Formula, Space group, Case, Theory, Remark, Result, experiment
ZrTaC2, "R-3m, no. 166", -, PBE, -, E_form -0.84 eV per atom, -
BiSbTe3, "R3m, no. 160", -, PBE+D3(BJ), -, volume per atom 32.5 Å³ per atom, -
Li2AgHF2, "P-3m1, no. 164", -2.25% isotropic strain within the (0001) plane, SevenNet-l3i5 (machine-learned potential), -, volume per atom 10.4 Å³ per atom, -
Sb, "Cmce, no. 64", -, LDA, -, DOS near EF (about ±0.4 eV) 0.270 states/eV per atom, -
BaPbSn2O6, "P4/mmm, no. 123", at a pressure of 15 GPa, HSE06@PBE, -, calculated band-gap energy 3.76 eV, -
wurtzite CuI, "P6_3mc, no. 186", -, PBEsol+U, -, total (electronic + ionic) dielectric constant 6.9, CuI (F-43m): static permittivity = 6.5 (experimental value quoted from Hanson et al.)
In2SbBr, -, 2D sheet, RPBE, -, electron effective mass 0.41 m_e, -
HfSn3O8, P-4m2, -, HSE06@PBE, -, calculated band-gap energy 2.51 eV, -
perovskite YGaO3, "Pnma, no. 62", -, HSE06@PBE, -, calculated direct band gap 5.615 eV, -
MnFeNi6, "P4/mmm, no. 123", +1.2% strain applied along the [001] axis, PBE, -, lattice parameter a 5.006 Å; c-axis length 3.604 Å; ρ_calc 8.512 g/cc; average nearest-neighbor distance ⟨dNN⟩ 2.490 Å; minimum distance from Fe to its nearest neighbors 2.503 Å; longest Fe bond length in the first coordination shell 2.514 Å, -
zinc-blende InSb, "F-43m, no. 216", -, LDA, doubtful, "hardness (Vickers, empirical estimate) 3.200 GPa; longitudinal wave velocity of the polycrystalline aggregate 3.588 km s⁻¹; speed of sound (shear waves, polycrystal) 1.915 km s⁻¹; Debye temperature from elastic constants 196.6 K", "Knoop hardness = 223 kgf/mm² (zincblende, 300 K), longitudinal speed of sound = 3.4 km/s, transverse speed of sound = 1.91 km/s (293 K), Debye temperature = 208 K (from elastic constants)"
LaFeO3, "Pm-3m, no. 221", -, PBEsol, -, DOS near EF (about ±0.2 eV) 0.479 states/eV per atom; spin polarization near the Fermi level -64.29 %; largest on-site spin moment 2.423 μ_B, "LaFeO3 (Pnma): ordered moment = 4.65 μB (for Fe, 43 K, neutron powder diffraction)"
Sc4In2AlN7, "R3m, no. 160", +0.75% strain applied along the [0001] axis, PBE, -, lattice parameter a 3.199 Å; c-axis length 54.93 Å; ρ_calc 5.470 g/cc; average nearest-neighbor distance ⟨dNN⟩ 2.239 Å; minimum distance from Al to its nearest neighbors 2.152 Å; longest Al bond length in the first coordination shell 2.171 Å, -
cubic PbTiO3, -, -, SCAN, -, calculated direct band gap 1.986 eV, -
CdSnO3, "R32, no. 155", -1.5% isotropic strain within the (0001) plane, r2SCAN, without LO-TO splitting, maximum zone-center phonon frequency (no LO-TO splitting) 656 cm-1, -
Ge3As4, "P6_3/m, no. 176", -, TPSS, doubtful: it includes the strain energy of another functional's geometry, E_form 0.19 eV per atom, -
double perovskite Ba2YNbO6, -, -, RPBE, without LO-TO splitting, maximum zone-center phonon frequency (no LO-TO splitting) 753 cm-1, "highest zone-centre phonon = 806 cm⁻¹ (powder, Raman)"
ZrTi5N6, "C2/m, no. 12", -, PBE, -, DOS near EF (about ±0.4 eV) 0.397 states/eV per atom, -
La2NiO4, "Fmmm, no. 69", "[001], [110] shear strain component = +4.5%", PBEsol, -, largest on-site spin moment 1.156 μ_B; E(ε) − E(0) 5.720 meV atom⁻¹; shearing stress 3.135 GPa, "unstrained La2NiO4 (phase not stated): ordered moment = 1.68 μB (for Ni, neutron diffraction)"
AlGe2TaO6, "Fm-3m, no. 225", -, LDA, -, electron effective mass 0.27 m_e, -
Ti2VC3, "Immm, no. 71", -, PET-OMAD-S (machine-learned potential), -, "Voigt–Reuss–Hill shear modulus 156.8 GPa; Young's modulus E in the Hill approximation 387.7 GPa; Poisson's ratio (Voigt–Reuss–Hill average) 0.237; longitudinal wave velocity of the polycrystalline aggregate 9.225 km s⁻¹; speed of sound (shear waves, polycrystal) 5.419 km s⁻¹; Debye temperature from elastic constants 845.2 K", -
BaFeO3, Pm-3m, +0.75% shear strain between [001] and [110], PBE, -, calculated band-gap energy 0.00 eV, -
zinc-blende Sn0.5Ge0.5, -, -, LDA, -, compression modulus 56 GPa, -
C, "Fd-3m, no. 227", "[110], [001] shear strain component = +1.8%", r2SCAN, -, E(ε) − E(0) 3.385 meV atom⁻¹; shearing stress 10.60 GPa, -